Simulation summary

crystal & symmetry & case & method & remark & result & expt. \\
\hline
zinc-blende boron monophosphide & - & (001) in-plane biaxial strain of +2.25% & GFN1-xTB (tight binding) & - & E_strain 12.32 meV per atom; mean in-plane stress σ_∥ (positive = tensile) 7.098 GPa & - \\
WReS4 & P-6m2 & 1 GPa & rVV10 & - & a-axis lattice constant 3.228 Å; lattice parameter c 12.11 Å; crystallographic density D_x 7.572 g/cc; average nearest-neighbor distance ⟨d_NN⟩ 2.430 Å & - \\
Y2HfSiO7 & Cm & - & PBE0@PBE & - & calculated band-gap energy 7.24 eV & - \\
BaGa2H2 & P-3m1 & - & r²SCAN & doubtful & average nearest-neighbor distance ⟨d_NN⟩ 1.876 Å & - \\
NaCl-type strontium sulphide & - & - & PBE & - & volume 27.9 Å^3/atom & volume = 27.26 Å³/atom (diffraction) \\
Al2SnO5 & Cmcm & +0.8% biaxial strain in the (001) plane & PBEsol & - & E_strain 1.218 meV per atom; mean in-plane stress σ_∥ (positive = tensile) 2.327 GPa & - \\
TaWSi4 & Cmmm & - & PBEsol & - & DOS within ~0.2 eV of E_F 0.237 states/eV per atom & - \\
K4ZnP2 & R-3m & +1% biaxial strain in the (0001) plane, other dimensions held & PBE & - & E_strain 1.119 meV per atom; mean in-plane stress σ_∥ (positive = tensile) 0.495 GPa & - \\
CdAg6Cl8 & Fm-3m & - & PET-OMat-S (machine-learned potential) & without LO-TO splitting & highest optical phonon frequency at Γ 207 cm⁻¹ & - \\
chalcopyrite-type ZGP & - & - & RPBE & doubtful & m_e* 0.37 mₑ & - \\
zinc-blende AlP & F-43m & +1.6% uniaxial strain along [110] & GW (G₀W₀@PBE) & - & calculated band-gap energy 2.22 eV & unstrained AlP (F-43m): band gap = 2.45 eV (300 K, indirect absorption edge) \\
ordered W0.5Mo0.5SSe & P-6m2 & - & vdW-DF & without LO-TO splitting & highest optical phonon frequency at Γ 424 cm⁻¹ & - \\
FeMoPBi & Pm & - & PET-OMat-S (machine-learned potential) & - & VRH shear modulus G 37.55 GPa; modulus of elasticity (Hill average) 99.93 GPa & - \\
LaTiAl2O6 & P-3m1 & - & PBE & - & crystallographic density D_x 4.715 g/cc; average nearest-neighbor distance ⟨d_NN⟩ 1.940 Å; a-axis lattice constant 3.449 Å; lattice parameter c 11.51 Å; average nearest-neighbor distance at the 6-coordinate Ti site 2.166 Å & - \\
ZnFeO2 & P4/mmm & - & PBEsol & - & a-axis lattice constant 2.983 Å; lattice parameter c 4.382 Å; crystallographic density D_x 6.526 g/cc; average nearest-neighbor distance ⟨d_NN⟩ 2.109 Å & - \\
TiWCN & R3m & - & SevenNet-l3i5 (machine-learned potential) & - & bulk modulus B_0 329 GPa & - \\
PbMgSSe & P3m1 & - & PET-MAD-S 1.6 (machine-learned potential) & - & formation energy per atom -0.97 eV per atom & - \\
MgNi2P & Pnma & under uniaxial strain of +1% in the [001] direction & PBEsol & - & volume 12.5 Å^3/atom & - \\
IrNi3GeSi3 & Pm & - & PET-OMat-S (machine-learned potential) & without LO-TO splitting & highest optical phonon frequency at Γ 409 cm⁻¹ & - \\
ordered Ba0.5Ca0.5HfO3 & Pmm2 & 4 GPa & PBEsol & - & calculated band-gap energy 3.72 eV & - \\
bismuth antimonate & Cmmm & (001) in-plane biaxial strain of +1.6% & r2SCAN+SOC & - & reciprocal of the direction-averaged inverse hole effective mass 0.716 mₑ & - \\
Ru2CoNi & P2/m & - & LAK & - & calculated band-gap energy 0.00 eV & - \\
PtAuCu2Zn4 & Pmmm & - & SevenNet-l3i5 (machine-learned potential) & - & VRH shear modulus G 23.48 GPa; modulus of elasticity (Hill average) 66.59 GPa & - \\
strontium zirconium oxide & Cmcm & - & PBE & doubtful: it includes the strain energy of another functional's geometry & relative energy E_rel (reference: Pm-3m structure) -40.55 meV per atom & - \\
InAl5P6 & P3m1 & - & PBEsol & - & reciprocal of the direction-averaged inverse hole effective mass 0.378 mₑ; VRH shear modulus G 43.02 GPa; modulus of elasticity (Hill average) 110.1 GPa; C11 148.7 GPa; C12 54.57 GPa & - \\
wurtzite zinc(II) sulfide & - & - & RPBE & - & volume 21.0 Å^3/atom & volume = 19.81 Å³/atom (diffraction) \\
Ba2HfVO6 & P4/mmm & - & PBE & - & volume 13.8 Å^3/atom & - \\
Sc2ZnSiO6 & P21/c & +2.25% [100]/[010] shear strain & rigid-ion Morse (force field) & - & E_strain 1.522 meV per atom; σ_shear 2.182 GPa & - \\
InAlO3 & R32 & R32 chemical order, 12% hetero-pairs & HSEsol & - & calculated band-gap energy 3.66 eV & - \\
Sr3PBi & Pm-3m & - & r2SCAN+SOC & - & volume 38.2 Å^3/atom & - \\
indium gallium zinc oxide & R3m & (0001) in-plane biaxial strain of -0.8% & PBE & - & m_e* 0.18 mₑ & unstrained InGaZnO4 (R-3m): electron mass = 0.2 m_e (Seebeck coefficient against carrier density) \\
SrSnBr4 & P4/nmm & 3 GPa & optB88-vdW & - & m_e* 0.47 mₑ & - \\